formula & symmetry & system & method & remark & result & observed \\
\hline
Na2BiSbO6 & R3 & - & r²SCAN & - & formation energy -1.53 eV atom⁻¹ & - \\
tetragonal IrCoBaGe$_{2}$ & I$\bar{4}$m2 & - & GGA-PBEsol & - & magnetization M 0.00 Bohr magnetons per atom & - \\
tetragonal BiNa & P4/mmm & - & r²SCAN & - & volume 28.2 A^3/atom & - \\
tetragonal Au$_{4}$Pt & I4/m & - & r²SCAN & - & crystallographic density D$_{x}$ 19.18 g/cm^3; energy relative to competing phases 27 meV per atom; cohesive energy 3.82 eV atom⁻¹; N(E$_{F}$) 0.30 per eV per atom & - \\
MgTi5As2O16 & Cmmm & - & r²SCAN & - & calculated Kane energy at the minimum direct band gap 0.00 eV & - \\
cubic AgNa$_{3}$Br$_{4}$ & Pm$\bar{3}$m & - & optB86b-vdW & - & formation energy -1.29 eV atom⁻¹ & - \\
orthorhombic IrCaSb & Pnma & - & r²SCAN & - & formation energy -0.76 eV atom⁻¹ & - \\
orthorhombic CrSI & Pmmn & - & r²SCAN+rVV10 & - & volume 25.6 A^3/atom & - \\
monoclinic Y$_{2}$SrTe$_{2}$Br$_{4}$ & C2/m & - & r²SCAN & - & formation energy -2.04 eV atom⁻¹ & - \\
tetragonal Nb$_{2}$BaNa$_{2}$O$_{7}$ & I4/mmm & - & r²SCAN & without LO-TO splitting & ω$_{max}$(Γ) 868 cm-1 & - \\
hexagonal Pt$_{2}$YCaP$_{2}$ & P$\bar{6}$m2 & - & r²SCAN+rVV10 & - & calculated VBM–CBM gap 0.00 eV & - \\
HfZrS2 & P63/mmc & - & r²SCAN & - & magnetization M 0.00 Bohr magnetons per atom & - \\
orthorhombic CaGeO$_{4}$H$_{2}$ & Fdd2 & - & r²SCAN & - & formation energy -1.98 eV atom⁻¹ & - \\
trigonal WMg$_{2}$Te$_{2}$Cl$_{4}$ & P3m1 & - & r²SCAN+rVV10 & - & crystallographic density D$_{x}$ 4.93 g/cm^3; energy relative to competing phases 19 meV per atom; cohesive energy 3.98 eV atom⁻¹ & - \\
ScInS3 & R-3 & - & r²SCAN+rVV10 with independent particles and r²SCAN+rVV10's gap & - & IPA optical dielectric constant 7.91; polarization-dependent absorption edge shift 0.08 eV & - \\
tetragonal In$_{2}$CdSiP$_{4}$ & I$\bar{4}$2m & - & r²SCAN & - & crystallographic density D$_{x}$ 4.37 g/cm^3; cohesive energy 3.34 eV atom⁻¹ & - \\
tetragonal Be$_{2}$AuTa$_{2}$ & P4/mbm & - & r²SCAN & - & volume 13.5 A^3/atom & - \\
Mg4Pt4Ga & I4/mmm & wavelength: 633, thickness: 10 & PBE, from the optical spectrum & - & conduction-electron plasma energy 6.08 eV & - \\
orthorhombic La(CO$_{3}$)(OH) & P2$_{1}$2$_{1}$2$_{1}$ & - & r²SCAN+rVV10 & - & crystallographic density D$_{x}$ 4.55 g/cm^3; energy relative to competing phases -40 meV per atom; cohesive energy 6.07 eV atom⁻¹ & - \\
orthorhombic Sr$_{2}$NaSbO & Cmcm & - & G0W0 with spin-orbit coupling & - & calculated VBM–CBM gap 2.20 eV & - \\
WO3 & Fd-3m & - & r²SCAN+rVV10 & - & calculated VBM–CBM gap 3.03 eV & WO3 (P21/c): band gap 2.7 eV \\
WTe2O7 & Pmn21 & - & r²SCAN & - & high-frequency relative permittivity 4.24 & - \\
tetragonal BeAs$_{2}$ & I4$_{1}$22 & - & r²SCAN+rVV10 & - & formation energy 0.01 eV atom⁻¹ & - \\
orthorhombic PbCsPS$_{4}$ & Pnma & - & r²SCAN+rVV10 & - & volume 27.6 A^3/atom & volume 28.09 Å³/atom (293 K, diffraction) \\
Li2MgSb2Sr & P-3m1, No. 164 & - & r²SCAN & - & volume 24.1 A^3/atom & - \\
Li4Cu2SbAs & I-42d & - & r²SCAN & - & crystallographic density D$_{x}$ 5.08 g/cm^3; energy relative to competing phases 44 meV per atom; cohesive energy 2.95 eV atom⁻¹ & - \\
hexagonal ZnBaSi & P6$_{3}$/mmc & - & r²SCAN & - & ħω_p (r²SCAN) 2.11 eV; 300 K resistivity of 8-nm-wide square nanowires calculated with the r²SCAN functional 86.7 micro-ohm cm; Ziman resistivity ρ$_{e}$-ph at T = 77 K (r²SCAN) 9.56 micro-ohm cm; temperature coefficient of resistivity (TCR) due to electron-phonon scattering at 300 K, calculated with r2SCAN 0.36 % per K; electron transport lifetime τ$_{tr}$ at 300 K (Drude model, r2SCAN) 18.2 fs; ρ$_{max}$/ρ$_{min}$ over crystal directions in r2SCAN 2.91 & - \\
hexagonal NbKO$_{2}$ & P6$_{3}$/mmc & - & r²SCAN+rVV10 & - & formation energy -2.39 eV atom⁻¹ & - \\
hexagonal InPt$_{2}$Y & P6$_{3}$/mmc & wavelength: 633, thickness: 10 & PBEsol, from the optical spectrum & - & conduction-electron plasma energy 4.71 eV & - \\
hexagonal BaNdO$_{4}$B & P$\bar{6}$m2 & - & the free ion's multiplets & - & effective magnetic moment of the free f ion at 300 K 3.7 μ_B & - \\
monoclinic NbOBr$_{2}$ & C2 & - & r²SCAN+D4 & - & crystallographic density D$_{x}$ 4.79 g/cm^3; energy relative to competing phases -43 meV per atom & - \\
tetragonal HfCu$_{2}$Tl$_{2}$Te$_{4}$ & P4$_{2}$/mcm & - & r²SCAN+rVV10 & - & crystallographic density D$_{x}$ 7.77 g/cm^3; energy relative to competing phases 36 meV per atom; cohesive energy 3.75 eV atom⁻¹ & - \\